Computed values

MnIrCoPb in F-43m, under 12 GPa
functional: PBEsol
remark: without LO-TO splitting
highest zone-center phonon: 222 cm-1

Gd6Ga2CO in Fm-3m
functional: PBEsol
Poisson's ratio (Hill average): 0.227
longitudinal speed of sound in a polycrystal: 4.290 km/s
transverse speed of sound in a polycrystal: 2.550 km/s
elastic Debye temperature: 301.2 K

TiIr in P4/mmm
functional: r2SCAN
remark: without LO-TO splitting
highest zone-center phonon: 202 cm-1

ordered Mg0.2Zn0.8S0.8Se0.2 in R3m, +3% isotropic strain within the (0001) plane
functional: r2SCAN
calculated smallest direct gap: 2.136 eV

GaNbO4 in I-4
functional: BLYP
volume: 25.1 Å³/atom
experimental value: GaNbO4 (C2): volume = 12.59 Å³/atom (diffraction)

ZrGeO4 in I41/a, +1.6% biaxial strain in the (100) plane, other dimensions held
functional: DD-RSH-CAM
calculated band gap: 7.01 eV

HgTe in F-43m
functional: PBEsol
lattice constant a: 6.518 Å
density: 7.874 g/cm³
mean distance to the nearest neighbour: 2.822 Å
mean distance from Te to its 4 nearest neighbours: 2.822 Å
experimental value: a = 6.461 Å (zinc-blende), density = 8.1 g/cm³

HfSi2GeO8 in Immm
functional: DSH
calculated band gap: 5.89 eV

alpha-LiAlO2
functional: r2SCAN
mean lattice thermal conductivity at 300 K: 28.03 W/(m K)
lattice thermal conductivity across the c axis at 300 K: 36.14 W/(m K)
lattice thermal conductivity along the c axis at 300 K: 11.81 W/(m K)
mean lattice thermal conductivity at 300 K with a single isotope of each element: 29.44 W/(m K)
experimental value: LiAlO2 (P41212): thermal conductivity = 13.5 W/(m K) (300 K, experimental value quoted from Ortiz et al.)

Y6LuScO2 in Fm-3m
functional: SevenNet-l3i5 (machine-learned potential)
remark: doubtful: the result may have an error that comes from the set-up or the analysis
highest zone-centre vibration of the computed cell: 299.5 cm⁻¹

In2MnHgF6 in Fm-3m
functional: r2SCAN
magnetic moment: 0.30 μB/atom

La2AlSn in Amm2
functional: MACE-MPA-0 (machine-learned potential)
shear modulus (Hill average): 26.46 GPa
Young's modulus (Hill average): 67.15 GPa
Poisson's ratio (Hill average): 0.269
longitudinal speed of sound in a polycrystal: 3.822 km/s
transverse speed of sound in a polycrystal: 2.149 km/s
elastic Debye temperature: 227.4 K

PtHg2Zn3 in P4/mmm
functional: LDA
remark: doubtful: it relaxed to a cell whose proportions differ from the given one's by over 8%
lowest optical phonon at the zone centre (negative if imaginary): 48.16 cm⁻¹

ordered Mg0.5Cd0.25Zn0.25O in P-4m2, uniaxial strain ε = -0.5% along [001]
functional: PBEsol
static dielectric constant: 8.1

YPtAs in P6_3mc
functional: mBEEF
density of states within about 0.2 eV of the Fermi level: 0.342 states/eV per atom

CuGePTe in R3m
functional: HSEsol
remark: without LO-TO splitting
highest zone-center phonon: 362 cm-1